Calculations on RhCu5Al6 (Pmmm) with PBE yield a volume per atom of 13.5 A^3/atom.
Calculations on Mn2Fe3CoNi4 (P4mm, no. 99) with PBE yield a volume per atom of 11.1 A^3/atom.
Calculations on Ge3Si (P63mc) with PET-OMat-S (machine-learned potential) yield a lowest optical phonon frequency at Γ (imaginary shown as negative) of 52.87 cm⁻¹.
Calculations on Ta2O5 (Cmmm, no. 65) (-1.5% uniaxial strain parallel to [100]) with PET-OMat-S (machine-learned potential) yield a volume per atom of 14.1 A^3/atom. As measured, unstrained Ta2O5 (Pmmm) has a volume of 12.73 Å³/atom (diffraction).
Calculations on Sr2ZrSnO6 (I4/m) with PBEsol yield an energy difference ΔE with respect to the P4/mbm phase of -9.48 meV per atom.
With HSE06@PBE, we obtain for WO3 (Pm-3m) a calculated band-gap energy of 2.17 eV. Experimentally, WO3 (P21/c) has a band gap of 2.8 eV (n-type).
With PET-MAD-S 1.6 (machine-learned potential), we obtain for NaCaLaBr6 (P312, no. 149) a volume per atom of 33.7 A^3/atom.
Calculations on In2GaAlO6 (P-6m2) (at 8 GPa) with GW (G0W0 from PBEsol) yield a calculated minimum direct band gap of 4.498 eV.